First-principles data

Hf5RhRu4 (No. 123), -2% (001) biaxial strain / DFT-r2SCAN / atomic volume 16.4 Å3/atom
InAlO3 (No. 161) / QSGW / calculated energy gap 5.46 eV
ZnCrSi4O10 (P4/ncc) / DFT-PBEsol / maximum site-projected spin moment 3.168 μB
hexagonal CsNiF3 (P63/mmc), spins ferromagnetic / r2SCAN+rVV10 / atomic volume 16.9 Å3/atom [experiment: CsNiF3 (P63/mmc): volume = 17.60 Å³/atom (diffraction)]
Pt2CuSi (Fmmm) / PET-OMat-S (machine-learned potential) / K0 191 GPa
In2AlP2As (No. 156), -1.6% (0001) biaxial strain / DFT-r2SCAN / directionally averaged hole effective mass (harmonic mean) 0.221 mₑ / strain energy per atom 6.177 meV atom⁻¹ / average in-plane normal stress (+ tensile, − compressive) -2.533 GPa
fcc Ar (Fm-3m) / DFT (LDA) / atomic volume 30.1 Å3/atom
Li2CdTe2 (No. 11) / DFT-HSE06 / calculated direct gap Eg,dir 1.279 eV
Cd3Hg3SSe5 (No. 8) / DFT-HSE06 / ⟨d⟩ from the Hg site to its 4 NNs 2.669 angstrom
PS (No. 164) / HSE06+D3(BJ) / calculated energy gap 0.66 eV
BaAsP2 (No. 2) / DFT-PBEsol / Debye temperature derived from elastic moduli 260.8 K
CuPtNi2Al2 (No. 38), under uniaxial strain of -0.8% in the [001] direction / PET-OMat-S (machine-learned potential) / atomic volume 12.8 Å3/atom